Computed values

PET-OMat-S (machine-learned potential) predicts that Cd₂Zn₅S₄Se₃ [R3m] has a volume of 23.3 Å³/atom.

SevenNet-l3i5 (machine-learned potential) predicts that WCr₂PtC [P4/mmm] (+1% biaxial strain in the (001) plane, other dimensions held) has an E_strain of 4.283 meV atom⁻¹ and a mean biaxial stress (tension positive) of 5.371 GPa.

DFT-r2SCAN gives VPd₄Au₃ [Fmmm] a unit-cell edge length a of 5.687 angstrom, a b of 5.692 angstrom, a c-axis length of 15.61 angstrom, a mass per unit volume of 14.03 g/cc, a mean nearest-neighbor separation of 2.767 angstrom and a shortest V nearest-neighbour distance of 2.741 angstrom.

GFN1-xTB (tight binding) gives ordered W₀.₅Mo₀.₅S₂ [P6̄m2] (remark: doubtful: it relaxed to a cell whose proportions differ from the given one's by over 8%) a calculated band gap E_g of 0.93 eV. In experiments on W0.5Mo0.5S2 (alloy, P63/mmc), the band gap is 1.4 eV (photoluminescence at ambient conditions).

HSE06+D3(BJ) predicts that HfZrTaSe₆ [P3m1] (+1% biaxial strain in the (0001) plane, other dimensions held) has a calculated band gap E_g of 0.00 eV.

DFT-r2SCAN predicts that Ti₁₀Mn₈FeCu [I4/mmm] (remark: doubtful: the cells may be in different spin or electronic states, so their differences needn't come from the stated change) has a density of states N(E) averaged over approximately E_F ± 0.4 eV of 1.048 states/eV per atom.

DFT-PBEsol gives β-Mg₂V₂O₇ a unit-cell edge length a of 4.943 angstrom, a b of 5.412 angstrom, a c-axis length of 10.55 angstrom, a mass per unit volume of 3.287 g/cc and a mean nearest-neighbor separation of 1.762 angstrom. When Mg2V2O7 (P-1) is measured, a = 4.928, b = 5.416, c = 10.67 Å (powder X-ray diffraction, on the paper's own axes) and the density is 3.1 g/cm³ (triclinic, observed density).

DFT-r2SCAN gives Zr4Ti4ZnAg3 [I4mm] an E_f of -0.07 eV/atom.